Simulation summary

Task: estimate the HSE06 result for TiTa4 (R-3m) (-2.4% biaxial strain in the (0001) plane).
Answer: calculated VBM–CBM gap 0.00 eV

Q: What does HSE06 give for TiAl2 (Cmcm)?
A: The calculated VBM–CBM gap is 0.00 eV.

Task: estimate the HSE06 result for Be$_3$Zn$_2$Te$_5$ (I$\bar{4}$m2).
Answer: calculated VBM–CBM gap 2.68 eV

Task: estimate the HSE06 result for KCo2As2 (I4/mmm).
Answer: calculated VBM–CBM gap 0.00 eV
As measured, it has a band gap of 0 eV (a metal, no gap).

Q: What does HSE06 give for Cu$_3$Au$_2$ (I4/mmm) (at 12 GPa)?
A: The calculated VBM–CBM gap is 0.00 eV.

Q: What does optB88-vdW give for CuHfGe (P$\bar{6}$m2)?
A: The calculated VBM–CBM gap is 0.00 eV.

Q: What does HSE06 give for CdBa$_2$Te$_2$F$_2$ (P$\bar{4}$m2)?
A: The calculated VBM–CBM gap is 2.57 eV.

Task: estimate the LDA result for InAu$_2$Cu (P4/mmm) (on the lattice of PdAu2In).
Answer: calculated VBM–CBM gap 0.00 eV

Q: What does HISS give for Hf4CN (I-4m2)?
A: The calculated VBM–CBM gap is 0.00 eV.

Q: What does GW (G₀W₀@HSE06) give for PbSrBa$_2$Se$_4$ (P2/m) (+0.75% biaxial strain in the (001) plane)?
A: The calculated VBM–CBM gap is 3.26 eV.

Task: estimate the HSE06+D3(BJ) result for MoWS$_4$ (P$\bar{6}$m2) (+4.5% biaxial strain in the (0001) plane).
Answer: calculated VBM–CBM gap 0.47 eV
In the lab, unstrained MoWS4 (alloy, P63/mmc) shows a band gap of 1.4 eV (photoluminescence at ambient conditions).

Q: What does GW (G₀W₀@HSE06) give for Ga3Al2AsSb4 (Imm2) (+1.5% uniaxial strain along [010])?
A: The calculated VBM–CBM gap is 1.03 eV.

Task: estimate the r2SCAN result for Al$_3$Zn$_2$Mg (Cmmm).
Answer: calculated VBM–CBM gap 0.00 eV

Q: What does HSEsol give for LaPdZn2Si (Imm2)?
A: The calculated VBM–CBM gap is 0.00 eV.

Task: estimate the PBEsol+DMFT result for Sn$_3$NiBa (I4mm) (+2% biaxial strain in the (001) plane).
Answer: calculated VBM–CBM gap 0.00 eV

Task: estimate the r2SCAN result for ZrCoGe2Si2 (R3m) (on the lattice of TiCoGe2Si2).
Answer: calculated VBM–CBM gap 0.00 eV

Q: What does HSE06 give for SnCu$_2$SiP$_4$ (I$\bar{4}$)?
A: The calculated VBM–CBM gap is 0.00 eV.

Q: What does AM05 give for CdSe (R3m) (-3% uniaxial strain along [1-100])?
A: The calculated VBM–CBM gap is 0.48 eV.
When unstrained CdSe (phase not stated) is measured, the band gap is 1.82 eV (77 K).

Task: estimate the HSE06 result for Mg4Te3Se (P-43m).
Answer: calculated VBM–CBM gap 2.97 eV

Q: What does HISS give for Ti2Sn3S10 (P-3m1) (on the lattice of Hf2Sn3S10)?
A: The calculated VBM–CBM gap is 1.72 eV.

Q: What does HSE06 give for Ga$_2$ZnSiN$_4$ (I$\bar{4}$2m)?
A: The calculated VBM–CBM gap is 3.98 eV.

Q: What does PBEsol+DMFT give for Ga$_2$IrRu (P4/mmm)?
A: The calculated VBM–CBM gap is 0.00 eV.

Task: estimate the r2SCAN result for rock-salt SnTe (Fm$\bar{3}$m) (+1% uniaxial strain along [110]) (remark: doubtful: so small a gap may close between the k-points).
Answer: calculated VBM–CBM gap 0.04 eV
Measurements on unstrained SnTe (Fm-3m) find a band gap of 0.3 eV (0 K).

Task: estimate the PBEsol result for RhScLiAs (F$\bar{4}$3m) (on the lattice of LiScRhSb).
Answer: calculated VBM–CBM gap 0.00 eV